Calculated properties

crystal; symmetry; system; experiment; theory; remark; result
Co2Si (dicobalt silicide); P63/mmc; at p = 3 GPa; Co2Si (Pnma) at ambient pressure: band gap = 0 eV (metallic, no gap); GGA-PBE; -; calculated Eg 0.0 eV
cubic AlV2O4; -; starting from the Fd-3m phase; -; LDA; -; calculated Eg 0.0 eV
rhombohedral potassium niobate; -; +0.8% biaxial strain parallel to (0001); unstrained KNbO3 (R3m): highest zone-centre phonon = 600 cm⁻¹ (A1(TO) frequency); GGA-PBE; without LO-TO splitting; maximum zone-center phonon frequency (no LO-TO splitting) 585 cm^-1
2H-Si0.5Ge0.5; -; ε_[1-100] = -1.5%, uniaxial; Si0.5Ge0.5 (diamond-type random alloy, Fd-3m): highest zone-centre phonon = 490 cm⁻¹ (film, 300 K, Raman scattering); LDA; without LO-TO splitting; maximum zone-center phonon frequency (no LO-TO splitting) 419 cm^-1
brookite TiO2; Pbca; +1.2% biaxial strain in the (001) plane; unstrained TiO2 (Pbca): volume = 10.72 Å³/atom (diffraction); LDA; -; cell volume per atom 11 Å³/atom
FePtNi; P3m1; +2% biaxial strain parallel to (0001); -; GGA-PBEsol; -; lattice strain Δd/d0 of the (0001) planes -1.357 %
anti-Ruddlesden-Popper Ca4Sb2O; -; constrained to the Ca4Bi2O lattice; -; HSE06@PBE; -; calculated Eg 1.8 eV
bcc palladium; -; -; -; revPBE; -; "N(E) within ~0.2 eV of EF 1.400 states/eV per atom; average electron speed at the Fermi level 4.302 10⁵ m/s"
Ta2Nb4CN2; C2; ε_[001] = -0.5%, uniaxial; -; PET-OMat-S (machine-learned potential); -; "energy relative to the unstrained structure 0.281 meV/atom; σ_uniaxial (tensile > 0) -1.300 GPa"
HfZr2SiS8; P-4m2; -; -; GGA-PBE; -; calculated Eg 0.0 eV
WMo2S4TeSe; -; nanosheet, -1.5% in-plane biaxial strain; -; LAK; doubtful; electron affinity χ 3.4 eV
BaNiF4 (barium nickel fluoride); Cmc21; ε_[100] = -0.75%, uniaxial; -; GGA-PBEsol; doubtful; direction-averaged hole mass mh (harmonic mean) 9.045 m_e
LiGaS2 (lithium thiogallate); R3m; -; LiGaS2 (Pna21): volume = 20.01 Å³/atom (diffraction); MACE-MPA-0 (machine-learned potential); -; cell volume per atom 18 Å³/atom
Nb3TiO8; Cmmm; ε_[010] = -1.5%, uniaxial; -; GGA-PBE; -; "maximum first-shell Ti–neighbour separation r_max 2.043 Å; strain averaged over the two transverse directions 0.334 %"
MgHf2O5; Cmcm; -; -; LAK; -; calculated lowest direct bandgap 5.486 eV
Cd5ZnP2BiAs; Amm2; -; -; GGA-PBEsol; -; maximum first-shell Cd–neighbour separation r_max 2.836 Å
PbZrBr6; -; sheet, +1.5% biaxial strain in its plane; -; LDA; -; "energy relative to the unstrained structure 1.136 meV/atom; average in-plane stress (tensile positive) 0.234 N/m"
InSbNi2O6; R3; -; -; mBJ; -; magnetic moment per atom 0.0 Bohr magnetons per atom
ScPbSe2I; I-4m2; -; -; RPBE+SOC; -; ΔHf -0.9 eV per atom
NaNbO3 (sodium niobate); R3m; -; NaNbO3 (Pbcm): smallest direct gap = 4.45 eV (295 K, spectroscopic ellipsometry); WC; -; calculated lowest direct bandgap 3.469 eV
K2AgBi; Cmcm; -1.5% uniaxial strain along [100]; -; WC; -; calculated Eg 0.7 eV
PtNi7Ge7Si; Cm; -; -; SevenNet-0 (machine-learned potential); -; wavenumber of the lowest-lying optical phonon at the Brillouin zone centre (negative if imaginary) 42.08 cm^-1
Nb5S8; -; nanosheet, +3.2% in-plane biaxial strain; -; r²SCAN; -; N(E) within ~0.2 eV of EF 0.418 states/eV per atom
Zr2Rh4AlSb; R-3m; -; -; r²SCAN; -; ΔHf -0.9 eV per atom